Computed values

According to DFT-PBEsol, ordered Hf₀.₂₅Zr₀.₇₅O₂ [I-42m, no. 121] (-2% uniaxial deformation along [110]) has a volume of 11.0 Å³ per atom.
According to DFT-PBE, ordered Hf₀.₅Zr₀.₅O₂ [I-4m2, no. 119] has a volume of 14.4 Å³ per atom.
According to PET-OMAD-S (machine-learned potential), Au₂InSb₂Sn [R3m, no. 160] (remark: doubtful: it relaxed to a cell whose proportions differ from the given one's by over 8%) has a volume of 25.0 Å³ per atom.
According to PET-MAD-S 1.6 (machine-learned potential), PdPtSi [F-43m, no. 216] has a volume of 15.3 Å³ per atom.
At the DFT-PBEsol level, ordered In₀.₅Al₀.₅P₀.₇₅Sb₀.₂₅ [Cmm2, no. 35] shows a volume of 24.8 Å³ per atom.
According to PET-OMAD-S (machine-learned potential), AgSb₂ [P2₁/c, no. 14] has a volume of 28.6 Å³ per atom.
According to DFT-PBE, CoGe₃Pd₂Ti₃ [Amm2, no. 38] has a volume of 15.2 Å³ per atom.
According to DFT-PBE, ordered Ge₀.₅Si₂Sn₀.₅C₂ [Imm2, no. 44] ((001) in-plane biaxial strain of +2%) has a volume of 13.4 Å³ per atom.
At the rev-vdW-DF2 level, ordered CdGeS₀.₅Se₀.₅Te [Pm, no. 6] shows a volume of 25.2 Å³ per atom.
According to PET-OMat-S (machine-learned potential), MgMn₂Se₃ [Cmcm, no. 63] ((001) in-plane biaxial strain of +3%) has a volume of 21.4 Å³ per atom.
At the rev-vdW-DF2 level, LaPb₃ [Pm-3m, no. 221] shows a volume of 31.4 Å³ per atom. Experimentally, it has a volume of 29.52 Å³/atom (diffraction).
According to PBE+D3(BJ), Si3P4 [P63/m] (at 0.5 GPa) has a volume of 21.3 Å³ per atom.
At the DFT-PBEsol level, BrClCs₂I₄Sn [I4mm, no. 107] ((001) in-plane biaxial strain of -1.5%) shows a volume of 39.6 Å³ per atom.
At the SevenNet-l3i5 (machine-learned potential) level, TiSiO₄ (titanium orthosilicate) [R-3m, no. 166] (at 8 GPa) shows a volume of 19.3 Å³ per atom.
According to DFT-r2SCAN, NaCl-type mercuric telluride has a volume of 28.3 Å³ per atom. As measured, HgTe (F-43m) has a volume of 33.70 Å³/atom (diffraction).
At the SevenNet-0 (machine-learned potential) level, ordered Hf₀.₅Ti₀.₅O₂ [I4₁md, no. 109] ((001) in-plane biaxial strain of +0.75%) shows a volume of 11.8 Å³ per atom.
At the DFT-PBE level, Al₃AsPSb [P3m1, no. 156] shows a volume of 24.7 Å³ per atom.
At the PET-MAD-S 1.6 (machine-learned potential) level, ordered Cu₃Sn₀.₅Si₀.₅ [Pmm2, no. 25] shows a volume of 12.9 Å³ per atom.
At the DFT-PBE level, L11 CuPt [R-3m, no. 166] (-2% uniaxial deformation along [0001]) shows a volume of 13.9 Å³ per atom.
At the EAM (force field) level, MoW₅ [Cmmm, no. 65] shows a volume of 15.9 Å³ per atom.
According to DFT-r2SCAN, TiTaNb2N4 [P3m1] has a volume of 10.4 Å³ per atom.
According to PET-OMat-S (machine-learned potential), C₂Cd₂W [Imm2, no. 44] has a volume of 19.1 Å³ per atom.
At the DFT-PBE level, CsCl-type MnRh ((001) in-plane biaxial strain of -2%) shows a volume of 13.8 Å³ per atom. Experimentally, unstrained MnRh (Pm-3m) has a volume of 14.10 Å³/atom (diffraction).
At the DFT-PBE level, ordered In₀.₁₂₅Ga₀.₈₇₅P₀.₁₂₅As₀.₈₇₅ [Cm, no. 8] shows a volume of 24.1 Å³ per atom.